First-principles data

LAK run on Al3As4In2Sb (R3m) finished: theoretical smallest direct gap = 1.193 eV
PBE+D3 run on CO6Si2 (C2), +1.2% strain applied along the [010] axis finished: theoretical smallest direct gap = 6.607 eV
PBE+D2 run on orthorhombic GeS (Pnma), +2% biaxial strain in the (100) plane finished: theoretical smallest direct gap = 1.512 eV [lab value: unstrained GeS (Pnma): smallest direct gap 1.6 eV (single crystal, room-temperature absorption)]
PBE0@PBE run on AlGa2P3 (P3m1), biaxially strained by -0.5% in the (11-20) plane finished: theoretical smallest direct gap = 3.316 eV
PBE run on 3C-silicon carbide, at 10 GPa finished: theoretical smallest direct gap = 4.583 eV [lab value: SiC (3C, F-43m) at ambient pressure: smallest direct gap 6.0 eV (298 K)]
HSE06@PBE run on MgLa2S4 (Fd-3m), at 1.5 GPa finished: theoretical smallest direct gap = 2.600 eV
PBEsol run on hexagonal gallium phosphide, biaxially strained by +3% in the (0001) plane finished: theoretical smallest direct gap = 0.677 eV [lab value: GaP (wurtzite, P63mc): band gap 2.13 eV (nanostructure, 4 K)]
PBEsol run on Ga2AlInO6 (R3) finished: theoretical smallest direct gap = 2.704 eV
HSE06@PBE run on K2O7Si2Sr2 (P-3) finished: theoretical smallest direct gap = 4.782 eV
HSE06 run on BaTiO3 (barium titanate) (I4/m), biaxially strained by +2% in the (001) plane finished: theoretical smallest direct gap = 3.935 eV [lab value: unstrained BaTiO3 (P4mm): smallest direct gap 3.05 eV (298 K, optical absorption)]
HSE06@PBE run on BaSrZrSnO6 (F-43m) finished: theoretical smallest direct gap = 6.071 eV
r2SCAN run on GeO4Si (P21/c), biaxially strained by +2.25% in the (001) plane finished: theoretical smallest direct gap = 3.565 eV
rev-vdW-DF2 run on As2GeSTe3 (R3m) (remark: doubtful: the gap is so narrow that the bands may be crossed or inverted) finished: theoretical smallest direct gap = 0.127 eV
GW (G0W0@PBE) run on CGe2O2 (I-4m2), biaxially strained by +1% in the (001) plane finished: theoretical smallest direct gap = 2.720 eV
PBE run on Sr2MgWO6 (strontium magnesium tungstate) (I4/m), +0.5% strain applied along the [001] axis finished: theoretical smallest direct gap = 3.210 eV [lab value: unstrained Sr2MgWO6 (I4/m): optical gap 3.6 eV (at room temperature, from the onset of optical absorption)]
PBE0@PBE run on B2O3 (boron oxide) (R-3c) finished: theoretical smallest direct gap = 7.640 eV